Mn₂Fe₂Ni [I4mm] (-0.5% uniaxial deformation along [001]) was studied in PBEsol (remark: doubtful), where its theoretical bandgap energy equals 0.00 eV.
Within HSE06, HfCoNiGa [Imm2] is found to have a theoretical bandgap energy of 0.00 eV.
Within HSE06, Ga₃AlAs₄ [Amm2] is found to have a theoretical bandgap energy of 1.58 eV. Experiment gives Ga0.75Al0.25As (alloy, F-43m) a band gap of 1.81 eV (film, 300 K, direct, reflectivity).
Within LDA, AlInAsBi [Pmm2] is found to have a theoretical bandgap energy of 0.00 eV.
Within r2SCAN, Cs₂H₂S [I4/mmm] is found to have a theoretical bandgap energy of 2.88 eV.
In₃SbTe₂ [Immm] (at 0.5 GPa) was studied in LDA, where its theoretical bandgap energy equals 0.00 eV.
Within evGW@r2SCAN, NaPtO₆I [P312] is found to have a theoretical bandgap energy of 4.79 eV.
Ga₆P₅As [Pmm2] was studied in HSE06, where its theoretical bandgap energy equals 2.10 eV.
Y3Ni2Au [P4/mmm] was studied in SCAN, where its theoretical bandgap energy equals 0.00 eV.
ZrTa3Si2Ge2Te4 [Fmm2] was studied in HSE12s, where its theoretical bandgap energy equals 0.00 eV.
Within HSE06, CsHgBiBr3Cl3 [P1] is found to have a theoretical bandgap energy of 3.80 eV.
Within optB88-vdW, YLuO₃ [R32] (at the lattice parameters of YScO₃) is found to have a theoretical bandgap energy of 4.50 eV.
Within mBEEF, SnSi₅ [P3m1] is found to have a theoretical bandgap energy of 0.45 eV.
Sc₆Sn₂SiTe₃ [C2/m] (at 1 GPa) was studied in r2SCAN, where its theoretical bandgap energy equals 0.00 eV.
Al₅C₃N [P6₃mc] (-2% (0001) biaxial strain) was studied in HSE06, where its theoretical bandgap energy equals 1.69 eV. When unstrained Al5C3N (alloy, P63/mmc) is measured, the band gap is 2.2 eV.
Pb₃Ge₂Sn [P3m1] was studied in LDA (remark: doubtful: it relaxed to a cell whose proportions differ from the given one's by over 8%), where its theoretical bandgap energy equals 0.00 eV.
Pb₃STeSe [C2/m] was studied in HSE06, where its theoretical bandgap energy equals 0.87 eV.
InGa₂Bi₃ [I-4m2] (at the lattice parameters of InGa₂Sb₃) was studied in r2SCAN, where its theoretical bandgap energy equals 0.00 eV.
BaSrBi₁₀ [C2/m] ([010], [100] shear strain component = +2.25%) was studied in HISS (remark: doubtful: it relaxed to a cell whose proportions differ from the given one's by over 8%), where its theoretical bandgap energy equals 0.00 eV.
SnGeO₄ [I-4m2] (-1% (001) biaxial strain) was studied in r2SCAN, where its theoretical bandgap energy equals 2.05 eV.
SbSeCl [C2/m] was studied in evGW0@PBEsol, where its theoretical bandgap energy equals 1.58 eV.
NaICl₂ [P6₃/mmc] was studied in DD-RSH-CAM, where its theoretical bandgap energy equals 4.21 eV.
Within optB88-vdW, GaB₂N₂P [I-4m2] is found to have a theoretical bandgap energy of 1.18 eV.
Cs₂K₂BeSb₂ [R-3m] (at the lattice parameters of Cs₂K₂BeAs₂) was studied in RS-DDH, where its theoretical bandgap energy equals 2.17 eV.
Al₆PAs₄Sb [P3m1] was studied in HISS, where its theoretical bandgap energy equals 1.46 eV.
Td-WSe2 [Pmn21] was studied in rVV10, where its theoretical bandgap energy equals 0.00 eV. As measured, WSe2 (2H, P63/mmc) has a band gap of 1.3 eV (time-resolved ARPES).
Within DD-r2SCANH, VF5 [Cc] (at 1 GPa) is found to have a theoretical bandgap energy of 8.15 eV.
Within PBEsol, SrCaAl₂Si₂O₈F₂ [C2] is found to have a theoretical bandgap energy of 5.22 eV.
Within rVV10, NbPtS3Se [P3m1] is found to have a theoretical bandgap energy of 0.00 eV.
Within BEEF-vdW, Ag2CaSiSSe3 [Cm] is found to have a theoretical bandgap energy of 1.33 eV.
SrAl₂PtPb [Fmm2] was studied in HSE06, where its theoretical bandgap energy equals 0.00 eV.
Within AM05, CaZrCu₂ [P4/mmm] is found to have a theoretical bandgap energy of 0.00 eV.